Simulation summary

PET-MAD-S 1.6 (machine-learned potential) predicts that the (101) face of ordered Mg0.8Zn0.2In in P4/mmm, #123 (film 12.6 angstroms in thickness) has a surface energy γ of 0.61 J/m².
HSE06 predicts that the point defect Li_Si in alpha-quartz SiO2 in P3221, #154 (x_Li = 8.33%) has a calculated largest energy gap near the Fermi level of 4.745 eV, a calculated energy gap between occupied and unoccupied states of 1.326 eV, a net magnetic moment of the simulation cell (spin only) of 3 μB and a maximum site-projected spin moment of 0.709 μB. In experiments on undoped SiO2 (quartz, P3121), the band gap is 9.0 eV (approximate).
PBEsol gives the (001) face of Hf6MnZn5 in Immm, #71 (film 20.5 angstroms in thickness) an electronic DOS in a window of about ±0.2 eV centered on the Fermi energy of 0.642 states/eV per atom.
r2SCAN gives Ge substituting for Ni (next to 8 Fe and 4 Mn) in Mn3Fe6PdNi2 in P4mm (1 in 8) a lattice constant a of 3.670 Å, a length of lattice vector c of 11.36 Å, a mean dopant-site bond length (CN = 12) of 2.654 Å and a change in average atomic volume of 0.572 %.
MS-B86bl predicts that the point defect Al_Sc^{0} in Sc2Ga2Al in P4/mbm, #127 (relative to the pure elements, supercell of 30 atoms) (remark: doubtful: it includes the strain energy of another functional's geometry) has an energy of formation of 1.83 eV.
r²SCAN+SOC predicts that the (110) surface of ZrTiPdIn in P4mm (12.8 Å film) has a surface energy γ of 1.42 J/m².
r2SCAN predicts that Hf2FeCu in Fm-3m, #225 has an electronic DOS in a window of about ±0.4 eV centered on the Fermi energy of 0.672 states/eV per atom, a spin polarization near E_F of -6.86 % and a maximum site-projected spin moment of 1.528 μB.
PBEsol predicts that the point defect N_i^{0} in Zr5TiN6 in P-3m1, #164 (36-atom supercell) has an electronic DOS in a window of about ±0.4 eV centered on the Fermi energy of 0.315 states/eV per atom.
LC-ωPBE gives Li substituting for Ag in AgNCO in P21/m (12.5% Li) a calculated largest energy gap near the Fermi level of 10.08 eV and a calculated energy gap between occupied and unoccupied states of 10.08 eV.
HSE06 predicts that the (110) face of Nb3In in P4/mmm, #123 (film 4.8 angstroms in thickness) has a calculated VBM–CBM gap of 0.00 eV. Experiment gives bulk Nb3In (Pm-3n) a band gap of 0 eV (a metal, no gap).
r2SCAN gives the (100) face of Sn2MnTe4 in C2/m, #12 (film 13.5 angstroms in thickness) (remark: doubtful: it includes the strain energy of another functional's geometry) a surface energy γ of 0.23 J/m².
r2SCAN predicts that the (001) face of YGaF6 in Fm-3m, #225 (film 8.1 angstroms in thickness) has a surface energy γ of 0.69 J/m².